Calculated properties

GeBi3SbTe7 (P3m1), pressure: 4 GPa by GLLB-SC → hole effective mass mh* harmonically averaged over directions 0.031 m_0
2H-SiC, -0.5% uniaxial strain parallel to [0001] by DFT-LDA → hole effective mass mh* harmonically averaged over directions 0.799 m_0, energy relative to the unstrained structure 0.450 meV/atom, uniaxial stress (tension positive) -2.866 GPa [lab value: unstrained SiC (α, P63mc): hole mass 1 m_e (weighted average)]
Li8SnO6 (R-3) by DFT (PBE) (remark: doubtful) → hole effective mass mh* harmonically averaged over directions 2.007 m_0
cubic CsPbBr3 (Pm-3m), -0.75% (001) biaxial strain by LAK → hole effective mass mh* harmonically averaged over directions 0.208 m_0, energy relative to the unstrained structure 0.984 meV/atom, ⟨σ∥⟩ (tension positive) -0.451 GPa [lab value: unstrained CsPbBr3 (Pnma): hole mass 0.24 m_e (single crystal, angle-resolved photoelectron spectroscopy)]
SnSi3CGe3 (Cm), -2.25% (001) biaxial strain by GLLB-SC → hole effective mass mh* harmonically averaged over directions 0.188 m_0
ordered W0.25Mo0.75O3 (Pm), +1% (001) biaxial strain by rVV10 → hole effective mass mh* harmonically averaged over directions 1.843 m_0, energy relative to the unstrained structure 1.867 meV/atom, ⟨σ∥⟩ (tension positive) 2.246 GPa
GeSi2O6 (C2) by DFT (PBEsol) (remark: doubtful) → hole effective mass mh* harmonically averaged over directions 3.296 m_0
ordered Zr0.5Ti0.5O2 (P-4m2), pressure: 5 GPa by DFT-LDA (remark: doubtful) → hole effective mass mh* harmonically averaged over directions 1.506 m_0
SrPbTi2O6 (Amm2) by DFT (PBE) → hole effective mass mh* harmonically averaged over directions 0.642 m_0
MgSn5O6 (Pm), pressure: 7.5 GPa by TPSS → hole effective mass mh* harmonically averaged over directions 0.770 m_0
ordered Sc0.5In0.25Al0.25N (P2/m), +5.4% shear deformation between [100] and [010] by DFT (PBEsol) → hole effective mass mh* harmonically averaged over directions 0.620 m_0, energy relative to the unstrained structure 13.14 meV/atom, tangential stress 7.157 GPa
Al3PAsSb (P3m1) by PBE+D3 → hole effective mass mh* harmonically averaged over directions 0.248 m_0